CoAgSb₆ (#148) was studied in DFT-PBEsol, where its cell volume per atom equals 24 Å³ per atom.

Within MACE-MPA-0 (machine-learned potential), MoCu3 (Pm-3n) is found to have a cell volume per atom of 13 Å³ per atom.

ZrTi₄Co (#123) was studied in r2SCAN+rVV10, where its cell volume per atom equals 17 Å³ per atom.

β-InSe (#194) was studied in rev-vdW-DF2, where its cell volume per atom equals 30 Å³ per atom.

Mg4ZnCdSe6 (C2) was studied in MACE-MPA-0 (machine-learned potential), where its cell volume per atom equals 21 Å³ per atom.

HfIr₃ (#221) was studied in HISS, where its cell volume per atom equals 15 Å³ per atom. When it is measured, the volume is 15.23 Å³/atom (diffraction).

Within EAM (force field), CuPtPd₄Au₂ (#139) is found to have a cell volume per atom of 15 Å³ per atom.

Within rev-vdW-DF2, B2 PdAl (Pm-3m) is found to have a cell volume per atom of 14 Å³ per atom.

Within DFT (LDA), 3R-TaS₂ (-1% biaxial strain in the (0001) plane) is found to have a cell volume per atom of 18 Å³ per atom. Measurements on unstrained TaS2 (Fmm2) find a volume of 35.06 Å³/atom (diffraction).

Within PET-OMAD-S (machine-learned potential), ZrTa₃Zn₂ (#42) is found to have a cell volume per atom of 17 Å³ per atom.

Li₂O (#62) was studied in DFT (LDA), where its cell volume per atom equals 7 Å³ per atom. Measurements on Li2O (Fm-3m) find a volume of 8.19 Å³/atom (diffraction).

Mg2NiO3 (P-3m1) was studied in rigid-ion Morse (force field), where its cell volume per atom equals 9 Å³ per atom.

MgGeSe3 (Pnma) was studied in DFT-r2SCAN, where its cell volume per atom equals 22 Å³ per atom.

Within rev-vdW-DF2, CsCl-type LuZn (-1.6% biaxial strain in the (001) plane) is found to have a cell volume per atom of 20 Å³ per atom. When unstrained LuZn (Pm-3m) is measured, the volume is 21.27 Å³/atom (diffraction).

hexagonal WSi₂ (#180) (+0.8% uniaxial strain along [1-100]) was studied in DFT-r2SCAN, where its cell volume per atom equals 13 Å³ per atom. In experiments on unstrained WSi2 (I4/mmm), the volume is 13.48 Å³/atom (diffraction).

Within HSE06+D3, C₆H₆Se₄ (#4) (at 1 GPa) is found to have a cell volume per atom of 13 Å³ per atom.

Within DFT-PBEsol, TiFe2Al (P4/mmm) (-1.5% biaxial strain in the (100) plane) is found to have a cell volume per atom of 12 Å³ per atom.

Nb₅Ni₃ (#123) was studied in DFT-r2SCAN, where its cell volume per atom equals 15 Å³ per atom.

FeCo₆Pt₇ (#12) (+3% biaxial strain in the (001) plane) was studied in PET-OMat-S (machine-learned potential), where its cell volume per atom equals 14 Å³ per atom.

Within DFT-PBEsol, Ca₂LaIn₉ (#139) (I4/mmm order with 56% unlike pairs) is found to have a cell volume per atom of 25 Å³ per atom.

Within PET-OMat-S (machine-learned potential), In₅AlN₃As₃ (#156) is found to have a cell volume per atom of 21 Å³ per atom.

Within DFT-r2SCAN, SmNiSi (#109) is found to have a cell volume per atom of 19 Å³ per atom.

Within DFT-PBEsol, Ti₃Cu₅Al₂ (#123) is found to have a cell volume per atom of 13 Å³ per atom.

Within MACE-MPA-0 (machine-learned potential), NbGeC₂ (#156) (+2% biaxial strain in the (0001) plane) is found to have a cell volume per atom of 14 Å³ per atom.